At the PBE level, TiHfCN [P4/mmm, no. 123] shows a c13 of 109.9 GPa, a c33 of 508.7 GPa and a c44 of 170.2 GPa. According to SCAN, ZrTiO4 [Pc] (-3.6% biaxial strain in the (010) plane) has a directionally averaged hole effective mass (harmonic mean) of 1.562 m₀. According to PBE, ordered Ge1.5Si1.5N4 [Pm, no. 6] has a calculated direct band gap of 3.421 eV. According to CHGNet 0.3.0 (machine-learned potential), Cd2PH [P-6m2, no. 187] (at 6 GPa) has an atomic volume of 19.0 Å^3/atom. According to PET-OMat-S (machine-learned potential), ordered Ta0.5Nb0.5 [Pm-3m, no. 221] (at 4 GPa) has a GH of 20.81 GPa, an aggregate Young's modulus Y (VRH) of 60.26 GPa, a c11 of 244.4 GPa, a c12 of 166.9 GPa, a c44 of 13.36 GPa and a Poisson's ratio from the Hill-averaged bulk and shear moduli of 0.448. According to r2SCAN, FeCoNi2 [R-3m, no. 166] (remark: doubtful: it includes the strain energy of another functional's geometry) has a formation energy per atom of 0.01 eV/atom. At the PBE+U level, Gd2Ni12P7 [P-6] shows an atomic volume of 12.5 Å^3/atom. According to PBE, Hf4Al2CN [P-3m1, no. 164] (+1.5% biaxial strain in the (0001) plane, other dimensions held) has a mean density of states in a window of roughly ±0.2 eV centred on EF of 0.359 states/eV per atom. At the MACE-MPA-0 (machine-learned potential) level, BaAgAs [P63/mmc] (-1.5% biaxial strain in the (10-10) plane) shows an atomic volume of 27.7 Å^3/atom. In experiments on unstrained BaAgAs (P63/mmc), the volume is 27.32 Å³/atom (diffraction). According to HSE06, ordered Sc0.5Al0.5N [P3m1, no. 156] (on the lattice of InAlN2) has a calculated direct band gap of 4.215 eV. At the PBEsol level, BaCd2P2 [P-3m1, no. 164] (+0.5% biaxial strain in the (11-20) plane) shows a calculated E_gap of 0.56 eV. In experiments on unstrained BaCd2P2 (P-3m1), the band gap is 1.46 eV (powder, photoluminescence). According to r2SCAN, YNbO4 [P-4m2, no. 115] (remark: doubtful) has an electron band mass of 0.69 m₀. At the PET-OMat-S (machine-learned potential) level, BaCuGaH6 [F-43m, no. 216] shows a lowest optical phonon frequency at Γ (imaginary shown as negative) of 122.3 1/cm. At the PBE level, Cu3AsS4 [Pmn2_1, no. 31] (+1.5% biaxial strain in the (001) plane) shows a ΔE vs. the undeformed cell of 3.066 meV per atom and an average in-plane stress (σxx + σyy)/2 (tensile > 0) of 2.045 GPa. At the r2SCAN level, Pt4Pd2GeSi2 [Immm, no. 71] (+3% uniaxial strain along [010], other dimensions held) shows a calculated E_gap of 0.00 eV. According to LAK, delta-HfN has a mean density of states in a window of roughly ±0.2 eV centred on EF of 0.301 states/eV per atom and a mean Fermi speed of 10.97 10⁵ m/s.